Calculated properties

Crystal & Space group & Theory & Estimated photon energy of 5d → 4f emission from trivalent cerium [eV] \\
\hline
Sr5Al3F19 & I4/m & an estimate of Ce³⁺'s light (r2SCAN+U ΔSCF and a learned potential's force constants, scaled to measurement) & 4.14 \\
melilite-type Sr2MgGe2O7 & - & an estimate of Ce³⁺'s light (PBEsol ΔSCF and a learned potential's force constants, scaled to measurement) & 3.27 \\